DFT results

| formula | symmetry | system | theory | remark | result | measured |
|---|---|---|---|---|---|---|
| Sb2SeTe2(010) | C2/m | film thickness 8.4 Å | GGA-PBEsol | - | EA 4.29 eV | - |
| Sr-Al compound SrAl4 | - | (100)-oriented slab, about 9 Å thick, with lanthanum in place of the outermost strontium | GGA-PBEsol | - | workfunction 3.98 eV | - |
| ordered Ge0.75Si0.25 | R-3m | Li_i⁰, supercell of 32 atoms | LAK | - | computed max. energy gap near EF 0.911 eV; computed electronic gap between occupied and empty levels 0.000 eV | - |
| PdNiSi2 | Pmn21 | - | GGA-PBEsol | - | formation energy per atom -0.56 eV atom⁻¹ | - |
| TaWGe2Si2(010) | Amm2 | film thickness 4.6 Å | GGA-PBE | doubtful: it includes the strain energy of another functional's geometry | surface energy σ 1.74 J/m² | - |
| YFe2Si2 | I4/mmm | - | LDA | doubtful | density of electronic states g(E) within roughly 0.4 eV on either side of the Fermi level 0.833 states/eV per atom | - |
| Hf4Al2CN | P-3m1 | - | PET-OMat-S (machine-learned potential) | - | lowest zone-center optical phonon frequency (negative if imaginary) 51.48 cm-1 | - |
| Y-Hg compound YHg | Pm-3m | (110) surface plane, film thickness 7.8 Å | GGA-PBEsol | - | workfunction 3.76 eV | - |
| bulk Janus 3R-MoSSe | - | two-dimensional (2D) nanosheet, 3L | r²SCAN | doubtful | EA 5.59 eV | - |
| W-Mo compound W2Mo | I4/mmm | (001) surface plane, film thickness 9.4 Å | r²SCAN | - | workfunction 4.11 eV | - |
| Sc2Se2Te | R3m | v_Se⁰ (3-fold site), (0001) biaxial strain ε = -1%, 35-atom cell, relative to the pure elements | revPBE | doubtful: it includes the strain energy of another functional's geometry | ΔEf 3.20 eV | - |
| hexagonal diamond Sn | P63/mmc | - | r²SCAN | - | V/N 35.3 Å^3/atom | Sn (I41/amd): volume = 27.05 Å³/atom (diffraction) |